Crystal	Symmetry	Case	experiment	Theory	Remark	Result
beta-Ge3N4	P63/m	started as P63/m	-	DFT-PBEsol	-	lowest optical phonon at the zone centre (negative if imaginary) 104.9 cm⁻¹; mean electronic relative permittivity 5.183
LaIr3Si2	No. 191	at 5 GPa	-	DFT (r2SCAN)	-	density of states within about 0.2 eV of the Fermi level 0.232 states/eV per atom
CaZnO2	R3m	-	-	SevenNet-l3i5 (machine-learned potential)	-	bulk modulus 89 GPa
MgLa2Ni2	No. 127	+2% biaxial strain in the (001) plane	-	PET-OMAD-S (machine-learned potential)	-	volume 21.9 Å³ per atom
eta-Cu2In	-	-	formation enthalpy = -24 kJ/mol (η)	DFT-PBEsol	-	energy of formation 0.07 eV per atom
TaRuCo2	No. 123	+1.5% shear strain between [001] and [110]	-	DFT-PBEsol	-	calculated band gap 0.00 eV
Ti2VPtSi4	No. 6	at 4 GPa	-	r2SCAN+rVV10	-	density of states within about 0.2 eV of the Fermi level 0.456 states/eV per atom
Pb2ZrRuO6	No. 225	-	-	DFT-PBEsol	-	density 8.928 g/cm³; mean distance to the nearest neighbour 2.148 Å; lattice constant a 8.056 Å; mean distance from the Ru site to its 6 nearest neighbours 1.959 Å
lanthanum tantalate	No. 115	-	-	DFT (r2SCAN)	doubtful: it includes the strain energy of another functional's geometry	energy of formation -3.14 eV per atom
ZrVS4	No. 7	no spin	-	B3LYP	doubtful: it includes the strain energy of another functional's geometry	energy relative to the ferromagnetic start 884.2 meV per V atom
ordered AlAs0.25Sb0.75	No. 121	+1.2% biaxial strain in the (001) plane	-	PBE+D3(BJ)	-	hole mass (harmonic mean over directions) 0.178 m_e
MgSnPbBr6	No. 149	at 2 GPa	-	HSE06@PBE	-	calculated smallest direct gap 2.614 eV
AlBN2	No. 115	-3.6% biaxial strain in the (001) plane, other dimensions held	-	LDA (VWN)	-	calculated band gap 3.06 eV
ScNi6AsP3	No. 187	+2.4% uniaxial strain along [0001], other dimensions held	-	DFT-PBE	-	calculated band gap 0.00 eV
Zr2Ni	No. 140	at 6 GPa	-	EAM (force field)	without LO-TO splitting	top optical phonon 286 cm⁻¹
Zn3SSeTe	No. 8	-	-	DFT-PBE	-	lattice constant a 13.54 Å; lattice constant b 4.091 Å; lattice constant c 5.758 Å; density 4.998 g/cm³; mean distance to the nearest neighbour 2.434 Å; β of the conventional cell 115.1 °
IrSbTe	No. 29	-	-	DFT-PBE	doubtful	hole mass (harmonic mean over directions) 0.301 m_e
YPtCu4	No. 216	-	-	DFT (r2SCAN)	-	calculated band gap 0.00 eV
Cu4BiAs3S4	No. 6	-	-	SevenNet-l3i5 (machine-learned potential)	without LO-TO splitting	top optical phonon 312 cm⁻¹
cubic zirconium dioxide	No. 225	at 16 GPa	ZrO2 (monoclinic, P21/c) at ambient pressure: highest zone-centre phonon = 753 cm⁻¹ (powder, Raman spectroscopy)	DFT (LDA)	without LO-TO splitting	top optical phonon 636 cm⁻¹
IrCo7	No. 187	+3% biaxial strain in the (0001) plane	-	DFT-PBE	-	density of states within about 0.2 eV of the Fermi level 1.070 states/eV per atom; spin polarisation near the Fermi level -38.56 %; largest spin moment on one atom 1.672 μB
HfReS2Se2	No. 156	+1.5% biaxial strain in the (0001) plane	-	PBE+D3(BJ)	-	calculated band gap 0.00 eV
Mg4HfN4	No. 215	-	-	DFT-PBEsol	-	elastic constant C44 71.85 GPa; Poisson's ratio (Hill average) 0.269; longitudinal speed of sound in a polycrystal 7.088 km/s; transverse speed of sound in a polycrystal 3.985 km/s; elastic Debye temperature 562.1 K
WO3	P21/c	-	WO3 (monoclinic, P21/c): band gap = 2.8 eV	hybrid DFT (HSE06)	-	calculated smallest direct gap 2.557 eV